First-principles data

SevenNet-l3i5 (machine-learned potential) run on Cd2O4Sn (#55) finished: volume = 13.3 Å^3/atom; vs measured: volume 12.51 Å³/atom (diffraction)
DFT-PBEsol run on RhSb2 (P21/c), -1.2% uniaxial strain along [100] finished: strain energy Es = 1.295 meV/atom, uniaxial stress (+ tensile, − compressive) = -1.643 GPa